According to r2SCAN, BaZrAsPO8 in Cm (-1.6% equibiaxial strain in (001)) has a first-shell Zr bond distance (max.) of 2.103 Å and a perpendicular strain ε⊥ along the (001) normal of 1.089 %.

According to r2SCAN, Au2CuSbSe4 in I-42m (at a pressure of 1 GPa) has a V/N of 25.1 Å^3/atom.

At the r2SCAN level, Be4ZrTi intermetallic in Immm (-0.5% equibiaxial strain in (001)) shows a near-Fermi-level density of states (DOS, window half-width ≈ 0.2 eV) of 0.494 states/eV per atom, an E(ε) − E(0) of 0.546 meV/atom and a mean in-plane stress σ∥ (positive = tensile) of -1.472 GPa.

According to r²SCAN+D3(BJ)-ATM, VNO2F6 in Cmmm has a V/N of 12.4 Å^3/atom.

At the r2SCAN level, HgBe3S3Se in R3m shows a me* of 0.37 mₑ.

At the PBEsol level, Y2TeSeF2 in C2/m (+0.5% equibiaxial strain in (010)) (remark: doubtful) shows a relative permittivity εr (electronic contribution, averaged over directions) of 7.039 and a mean long-wavelength refractive index of 2.653.

At the PBEsol level, MgCd3Se2S2 in Cmm2 shows a heat of formation of -0.76 eV per atom.

At the HISS level, W3MoS4O4 in Pm (-3% uniaxial strain along [100], other dimensions held) shows a theoretical bandgap of 1.67 eV.

According to SOGGA11, In5PAs4 in I-4m2 (-1.2% equibiaxial strain in (001)) has an E(ε) − E(0) of 1.521 meV/atom and a mean in-plane stress σ∥ (positive = tensile) of -0.716 GPa.

At the AM05 level, AlInV2O8 in C2/m shows a theoretical bandgap of 3.00 eV.

According to HSE06, In3AuSb4 (indium gold antimonide) in I-42m has a theoretical bandgap of 0.00 eV.

At the PBEsol level, NiAl2 intermetallic in Cmmm shows a V/N of 13.0 Å^3/atom.

At the HSE06 level, Zr3C2 (zirconium carbide) in R3m (remark: doubtful: it includes the strain energy of another functional's geometry) shows a heat of formation of -0.85 eV per atom.

At the PET-OMat-S (machine-learned potential) level, Ga7PAs5Sb in R3m shows a V/N of 24.2 Å^3/atom.

According to PBEsol, Au4SnPbSb4 (gold tin lead antimonide) in C2/m has an average distance from Sn to its 6 nearest neighbors of 2.837 Å and an average distance from Pb to its 6 nearest neighbors of 2.918 Å.

According to PBEsol, V5Au intermetallic in Cmmm has a lowest Γ-point phonon frequency excluding acoustic modes (imaginary reported as negative) of 115.8 1/cm.

According to HSE06, Ni5GaAs in P4/mmm has a theoretical bandgap of 0.00 eV.

At the HSE06 level, HfZrSn intermetallic in P4/nmm shows a theoretical bandgap of 0.00 eV.

At the PET-OMat-S (machine-learned potential) level, Bi2OTe2 in Cmc21 shows a Hill shear modulus of 10.60 GPa, a VRH-averaged elastic modulus E of 27.91 GPa, a polycrystalline Poisson's ratio ν (Hill average) of 0.317, a longitudinal wave speed cL in a polycrystal of 2.276 km s⁻¹, an aggregate shear-wave velocity VS of 1.179 km s⁻¹ and an elastic Debye temperature θD of 126.4 K.

At the PBEsol on HSE06 bands+SOC level, zinc-blende BP shows a directionally averaged electron mobility at 300 K of 1502 cm2/V·s, a μn (∥ stress, 300 K) of 1502 cm2/V·s, an average electron mobility perpendicular to the stress at 300 K of 1502 cm2/V·s, a directionally averaged hole mobility at 300 K of 1112 cm2/V·s, a μh along the stress axis at 300 K of 1112 cm2/V·s and a 300 K mobility of holes averaged over directions perpendicular to the stress of 1112 cm2/V·s. Measurements on it find an electron mobility of 40 cm²/(V s) (zincblende, 300 K, approximate) and a hole mobility of 70 cm²/(V s) (sphalerite, low-temperature, 298 K).

At the PBEsol level, MgCdSSe in P4/mmm shows a theoretical bandgap of 0.00 eV.

At the PBEsol level, Mg2Cd2SeS3 in P1 shows a longitudinal wave speed cL in a polycrystal of 4.215 km s⁻¹, an aggregate shear-wave velocity VS of 2.036 km s⁻¹ and an elastic Debye temperature θD of 238.1 K.

According to HSE06, SnWSSe3 in P3m1 (remark: doubtful) has a theoretical bandgap of 0.34 eV.

At the EAM (force field) level, orthorhombic TaNi3 shows a V/N of 11.9 Å^3/atom. Measurements on TaNi3 (Pmmn) find a volume of 12.34 Å³/atom (diffraction).